DFT results

1. rutile SnO2 [P42/mnm, No. 136]: PET-OMAD-S (machine-learned potential) energy relative to the P6222 structure -490.5 meV/atom
2. chromium molybdenum nitride CrMoN2 [P3m1, No. 156], -1.5% biaxial strain in the (0001) plane: r2SCAN density of states within about 0.2 eV of the Fermi level 0.480 states/eV per atom
3. tetragonal BiFeO3, at 3 GPa: HSE06 net moment 0.00 μB per atom [experiment: BiFeO3 (perovskite): saturation moment per atom = 0.01 μB (in a saturating field, 5 K, weak ferromagnetism of canted antiferromagnet, epitaxial film, SQUID magnetometry)]
4. TiPt3Al6 [Amm2], at 5 GPa: r2SCAN net moment 0.19 μB per atom
5. sodium bismuth titanium oxide NaBiTi2O6 [P4mm, No. 99]: GLLB-SC computed band gap 4.08 eV [experiment: Na0.5Bi0.5TiO3 (alloy, R3c): optical gap = 3.03 eV (ceramic, UV-visible)]
6. InGa2NAs2 [P3m1, No. 156]: PBE (remark: without LO-TO splitting) top optical phonon 543 cm⁻¹
7. In8Te4Se3S, nanosheet, +3% biaxial strain in its plane: PET-MAD-S 1.6 (machine-learned potential) energy relative to the unstrained cell 12.15 meV/atom, mean in-plane stress, positive in tension 1.629 N/m
8. barium strontium hafnium oxide BaSrHf2O6 [P4/mmm, No. 123], at 4.5 GPa: optB88-vdW volume 14.0 Å³ per atom
9. Hf3Ti2N5 [R-3m]: RPBE density of states within about 0.2 eV of the Fermi level 0.394 states/eV per atom
10. Na2Mn2PAs [P4mm], no spin: r2SCAN (remark: doubtful: it includes the strain energy of another functional's geometry) energy relative to the ferromagnetic start 461.0 meV per Mn atom
11. silver lithium fluoride Ag5LiF6 [P-3m1, No. 164], -3% biaxial strain in the (0001) plane: PBE density of states within about 0.4 eV of the Fermi level 0.069 states/eV per atom, energy relative to the unstrained cell 5.568 meV/atom, mean in-plane stress, positive in tension -1.969 GPa
12. CuIn [P-6m2], on the lattice of AgIn: PBE density of states within about 0.2 eV of the Fermi level 0.372 states/eV per atom, mean Fermi velocity 9.848 10⁵ m/s
13. intermetallic CeRhAg2In3 [P-4m2, No. 115]: PBEsol net moment 0.11 μB per atom
14. ZrSnSe3Te, nanosheet, -1.5% biaxial strain in its plane: r2SCAN+rVV10+SOC (remark: doubtful) work function 5.39 eV
15. Mn6AuInC2 [P4/mmm]: r2SCAN net moment 1.97 μB per atom
16. GaB2N2P [P3m1], at 5 GPa: GW (G0W0@PBE) computed smallest direct gap 2.527 eV
17. hafnium titanium tin sulfide Hf2TiSnS8, nanosheet: PBEsol ionization potential 6.29 eV
18. CdAg [Pm-3m]: PBEsol bulk modulus 98 GPa
19. rocksalt NbC: PBE volume 11.3 Å³ per atom [experiment: volume = 11.16 Å³/atom (diffraction)]
20. sodium manganese chloride Na2MnCl4 [Pbam, No. 55], spins ferromagnetic: RPBE net moment 0.71 μB per atom
21. yttrium tantalum niobium oxide Y2TaNbO8 [P2, No. 3], +3% uniaxial strain along [010]: SevenNet-0 (machine-learned potential) volume 12.9 Å³ per atom
22. ZrSnP2Cl2, nanosheet, on the lattice of ZrTiP2Cl2: LDA computed band gap 0.00 eV
23. B1-MoN [Fm-3m]: WC (remark: doubtful: it includes the strain energy of another functional's geometry) energy relative to the P63mc structure 398.0 meV/atom
24. GeSiO4 [Fmmm, No. 69], at 12 GPa: PBE volume 18.2 Å³ per atom
25. Ge2HfTiO6 [P4/mmm, No. 123]: HSE06 computed smallest direct gap 2.767 eV
26. rocksalt AgCl, -3% biaxial strain in the (111) plane: PBE lowest optical phonon at the zone centre (negative if imaginary) 91.44 cm⁻¹, mean electronic relative permittivity 5.024, long-wavelength refractive index (mean over directions) 2.241, birefringence (extraordinary less ordinary index) 0.056 [experiment: unstrained AgCl (Fm-3m): electronic permittivity = 4; unstrained AgCl (chlorargyrite, Fm-3m): refractive index = 2.07 (at 589 nm, cubic)]
27. tungsten tin selenide WSnSe4 [P3m1, No. 156]: r2SCAN+rVV10 density of states within about 0.2 eV of the Fermi level 0.246 states/eV per atom
28. intermetallic TiTa [Cmmm, No. 65], +3% biaxial strain in the (001) plane: rSCAN density of states within about 0.2 eV of the Fermi level 1.702 states/eV per atom, mean Fermi velocity 3.597 10⁵ m/s, energy relative to the unstrained cell 16.99 meV/atom, mean in-plane stress, positive in tension 4.776 GPa
29. Sn [P63/mmc, No. 194]: PET-MAD-S 1.6 (machine-learned potential) lowest optical phonon at the zone centre (negative if imaginary) 30.33 cm⁻¹
30. lithium bismuth hafnium oxide LiBiHf2O6 [C2/m, No. 12], +1.6% biaxial strain in the (001) plane, other dimensions held: PBE mean electron mass 1.64 electron masses
31. Zn5Se4Te [I-4m2, No. 119], +4.5% shear strain between [110] and [001]: AM05 hole mass (harmonic mean over directions) 0.252 m_e
32. calcium tin germanide CaSnGe2 [P4/mmm, No. 123]: PBEsol density of states within about 0.2 eV of the Fermi level 0.422 states/eV per atom